DFT results

| Crystal | Space group | Method | Result | experiment |
|---|---|---|---|---|
| hexagonal CaCdSn | P-62m | HSE | calculated bandgap energy 0.00 eV | - |
| orthorhombic EuO6Ta2 | Pnma | r²SCAN+U, with Eu²⁺ and U = 5 eV | E_g (r2SCAN+U, 4f electrons included) 0.94 eV | - |
| hexagonal Cl6LiRb2W | P-6m2 | r²SCAN | net magnetic moment μ 0.00 μ_B/atom | - |
| orthorhombic Cl4CsGa | Ccce | GGA-PBE | atomic volume 38.9 A^3/atom | Cl4CsGa (Pnma): volume 31.91 Å³/atom (diffraction) |
| orthorhombic BC2LiO6 | C222_1 | r²SCAN | ρ_calc 2.16 g/cm^3; energy above the convex hull of competing phases 22 meV per atom; cohesive energy 5.85 eV/atom | - |
| rhombohedral MnO3Tc | R3c | r²SCAN+U fit to orders | molecular-field Néel point (fit to ordered spin states) 657 K | - |
| monoclinic Cl4H4NW | C2 | r²SCAN+rVV10 | formation energy per atom -0.83 eV/atom | - |
| tetragonal BaMgSb2Zn | I-4m2 | r²SCAN | calculated bandgap energy 0.32 eV | - |
| Cd3ZnTe2Se2 | C2 | r²SCAN | formation energy per atom -0.67 eV/atom | - |
| monoclinic AgK2O8Se2 | C2/m | r²SCAN | net magnetic moment μ 0.00 μ_B/atom | - |
| Rb2MnPdF6 | Fm-3m | r²SCAN | atomic volume 15.4 A^3/atom | - |
| orthorhombic AuK3Sn4 | Pmmn | r²SCAN | atomic volume 36.5 A^3/atom | - |
| TiV2B2 | Pmc21 | r²SCAN | formation energy per atom -0.73 eV/atom | - |
| Y4Cu3Al5 | P2/m | r²SCAN | net magnetic moment μ 0.00 μ_B/atom | - |
| monoclinic NiSc5Si4 | C2/c | GGA-PBE | atomic volume 18.1 A^3/atom | - |
| orthorhombic AuCs2Ge4Rb | Pmmn | r²SCAN+rVV10 | atomic volume 34.7 A^3/atom | - |
| Ni3Al3Si4 | Im-3m | GGA-PBE | ρ_calc 4.48 g/cm^3; energy above the convex hull of competing phases 58 meV per atom; cohesive energy 4.65 eV/atom; DOS(E_F) 0.22 per eV per atom | - |
| monoclinic Nd(OH)3·H2O | P2_1/m | r²SCAN | formation energy per atom -1.72 eV/atom | - |
| orthorhombic Hf3Ni2Sn3 | Cmcm | GGA-PBE | atomic volume 19.1 A^3/atom | - |
| monoclinic CaFe2S4 | C2/c | r²SCAN | maximum magnetic moment on an individual atom 3.35 μB; spontaneous magnetization 0.00 T; energy of the lowest non-ferromagnetic order relative to the ferromagnetic state -497.9 meV per magnetic atom | - |
| tetragonal CoF2O2Te | I4_1md | r²SCAN | net magnetic moment μ 0.00 μ_B/atom | - |
| Gd2PtAl6Si4 | R-3m | GGA-PBE | maximum magnetic moment on an individual atom 6.93 μB; spontaneous magnetization 0.00 T; magnitude of the spin polarisation of the Fermi-level density of states 0.0 %; energy of the lowest non-ferromagnetic order relative to the ferromagnetic state -1 meV per magnetic atom | - |
| Ba3SrTa2O9 | P63/mmc | r²SCAN | net magnetic moment μ 0.00 μ_B/atom | - |
| K2NiS2 | I4/mmm | r²SCAN+rVV10 | ρ_calc 2.22 g/cm^3; energy above the convex hull of competing phases 188 meV per atom; cohesive energy 3.43 eV/atom | - |